Computed values

C2CoN2S2, sheet | DFT-HSE06 | largest local magnetic moment (spin contribution): 0.840 μ_B
In2Ga4P5As (Cm) | HSE06@PBE | calculated lowest direct band-gap energy E_dir: 1.320 eV
alpha-MnTe, ε_[1-100] = +0.5%, uniaxial | DFT-PBE (remark: doubtful) | N(E) within ~0.2 eV of E_F: 0.167 states/eV per atom
PbSe2Zn (P3m1, trigonal) | PET-MAD-S 1.6 (machine-learned potential) (remark: without LO-TO splitting) | highest-frequency Γ mode without LO–TO splitting: 209 1/cm
In7AlP6Sb2 (Pm) | BLYP | ΔE_f: -0.28 eV per atom
GaY2N3 (P3m1) | DFT-PBEsol | density ρ: 5.120 g/cm³ | nearest-neighbor distance averaged over all atoms: 2.104 Å | cell length a: 3.607 Å | lattice parameter c: 16.67 Å | Y-site bond length averaged over the 4 nearest neighbours: 2.219 Å
BiSbTe3, sheet | DFT-PBEsol | electron affinity (EA): 4.40 eV
AlIn2N4Sc (P3m1, trigonal), fixed In2GaAlN4 cell | DFT-PBEsol | nearest-neighbor distance averaged over all atoms: 2.001 Å | Sc-site bond length averaged over the 4 nearest neighbours: 2.043 Å
Au2Ni5 (C2/m, monoclinic) | MACE-MPA-0 (machine-learned potential) | min. optical phonon freq. at Γ (imag. as negative): 79.64 1/cm
F3KMn (P4/mmm, tetragonal) | DFT-PBEsol | density ρ: 3.458 g/cm³ | nearest-neighbor distance averaged over all atoms: 2.257 Å | cell length a: 4.175 Å | lattice parameter c: 4.162 Å | Mn-site bond length averaged over the 6 nearest neighbours: 2.085 Å; vs observed: F3KMn (perovskite, Pm-3m): density 3.38 g/cm³ (X-ray density)
Mn5NiSnGe (Amm2), -0.5% uniaxial strain along [001] | DFT-r2SCAN | calculated band-gap energy: 0.00 eV
AsGa3N4 (P3m1, trigonal), fixed InGa3N4 cell | DFT-PBEsol | nearest-neighbor distance averaged over all atoms: 1.968 Å | As-site bond length averaged over the 4 nearest neighbours: 2.157 Å
rocksalt BrNa | LAK | calculated lowest direct band-gap energy E_dir: 5.327 eV; vs observed: band gap 7.5 eV (NaCl structure)
Pb2SSe (P4/nmm, tetragonal), [100]–[001] shear strain: +2.25% | DFT (LDA) (remark: without LO-TO splitting) | highest-frequency Γ mode without LO–TO splitting: 189 1/cm
wurtzite CSi | PET-OMat-S+D3(BJ) (machine-learned potential) | atomic volume: 10.3 Å^3/atom; vs observed: volume 10.34 Å³/atom (diffraction)
In2SSe, sheet, uniaxial strain of +1% in the sheet plane, transverse to the shortest primitive vector | PBEsol+D3 | electron affinity (EA): 4.35 eV